First-principles data

## O$_{6}$PbSr$_{2}$Zr in I4/m, no. 87
DFT (PBEsol) results
crystallographic density D$_{x}$: 6.680 g cm⁻³
mean NN distance: 2.183 Å
a: 5.797 Å
lattice parameter c: 8.428 Å
shortest Pb nearest-neighbor distance: 2.151 Å

## α-PbO in P4/nmm, -0.5% biaxial strain in the (001) plane
DFT-LDA results
average volume per atom: 19 Å3/atom
experiment: unstrained PbO (P4/nmm): volume = 19.83 Å³/atom (295 K, diffraction)

## GaS, sheet
DFT (PBEsol) results
electron affinity: 3.8 eV

## LaO$_{6}$Sc$_{2}$Y in P$\bar{6}$m2, no. 187, uniaxial strain ∥ [1$\bar{1}$00]: +1%
PET-OMAD-S (machine-learned potential) results
average volume per atom: 14 Å3/atom

## MoSi$_{4}$W in P2, no. 3, -1.6% (010) biaxial strain
SevenNet-0 (machine-learned potential) results
strain energy: 5.027 meV/atom
average in-plane normal stress (+ tensile, − compressive): -3.755 GPa

## BeFeNi$_{2}$ in P4/mmm, no. 123, +2.25% (001) biaxial strain
DFT-LDA results
net magnetization: 0.8 μB/atom

## CTi in P6$_{3}$mc, no. 186
DFT (PBEsol) results
average volume per atom: 11 Å3/atom
experiment: CTi (Fm-3m): volume = 10.13 Å³/atom (diffraction)

## KLiMnS$_{2}$ in I$\bar{4}$m2, no. 119
DFT (PBEsol) results
remark: not the ground state
formation energy: -1.0 eV/atom

## Al$_{2}$C$_{3}$Hf$_{5}$ in R$\bar{3}$m, no. 166, pressure: 4 GPa
DFT (PBE) results
a: 3.258 Å
lattice parameter c: 50.63 Å
crystallographic density D$_{x}$: 10.52 g cm⁻³
mean NN distance: 2.393 Å
distance from hafnium to the closest atom in its first coordination shell: 2.218 Å
longest Hf–neighbour distance in the first coordination sphere: 2.333 Å

## Ba$_{2}$Sb in I4/mmm, no. 139
DFT (PBEsol) results
mean density of states in a window of roughly ±0.2 eV centred on E$_{F}$: 0.613 states/eV per atom

## AsKNa$_{2}$O$_{4}$ in I$\bar{4}$2m, no. 121, cell parameters taken from KAg$_{2}$AsO$_{4}$
PBE+D3(BJ) results
average electron effective mass: 0.45 m_e

## KNi$_{2}$Se$_{2}$ in I4/mmm, no. 139, +2.4% (001) biaxial strain
DFT (PBE) results
average volume per atom: 21 Å3/atom
experiment: unstrained KNi2Se2 (I4/mmm): volume = 20.49 Å³/atom (diffraction)

## B$_{3}$InN$_{4}$ in R3m, no. 160, pressure: 3 GPa
DFT (PBE) results
mean density of states in a window of roughly ±0.2 eV centred on E$_{F}$: 0.134 states/eV per atom

## CuGaTe2, sheet
DFT (PBEsol) results
mean density of states in a window of roughly ±0.2 eV centred on E$_{F}$: 0.613 states/eV per atom

## InGaSSe, sheet
PBE0@PBE results
remark: doubtful
valence band maximum below the vacuum level: 6.8 eV

## Co$_{3}$GeSi$_{2}$Ti$_{3}$ in P$\bar{6}$, no. 174, -1% (0001) biaxial strain
CHGNet 0.3.0 (machine-learned potential) results
strain energy: 1.268 meV/atom
average in-plane normal stress (+ tensile, − compressive): -1.665 GPa